Computed values

When PtCu3 [Pm-3m] is calculated with PBE0, the volume per atom is 12.8 A^3/atom.

In experiments on ReSi (P213), the volume is 13.61 Å³/atom (diffraction). We ran optB86b-vdW on ReSi [P213] and found that its volume per atom is 13.7 A^3/atom.

Experiment gives LiTi2O4 (Fd-3m) a volume of 10.55 Å³/atom (diffraction). When spinel LiTi2O4 is calculated with r2SCAN0, the volume per atom is 10.6 A^3/atom.

When CuSe3Br (Pmna) is measured, the volume is 24.80 Å³/atom (diffraction). When CuSe3Br [Pmna] is calculated with vdW-DF-cx, the volume per atom is 24.1 A^3/atom.

In the lab, TaN (P6/mmm) shows a volume of 11.31 Å³/atom (diffraction). When delta-TaN [Fm-3m] is calculated with HSE06 hybrid DFT, the volume per atom is 10.5 A^3/atom.

In experiments on MoBr3 (Pmmn), the volume is 28.70 Å³/atom (298 K, diffraction). We ran r2SCANh on MoBr3 [Pmmn] and found that its volume per atom is 31.7 A^3/atom.

Experimentally, AgPd(IO3)3 (P-1) has a volume of 15.61 Å³/atom (173 K, diffraction). We ran r2SCAN meta-GGA on AgPd(IO3)3 [P-1] and found that its volume per atom is 15.7 A^3/atom.

Experiment gives NH6AsO4 (I-42d) a volume of 9.53 Å³/atom (diffraction). When KDP-type NH6AsO4 is calculated with vdW-DF3-opt2, the volume per atom is 9.3 A^3/atom.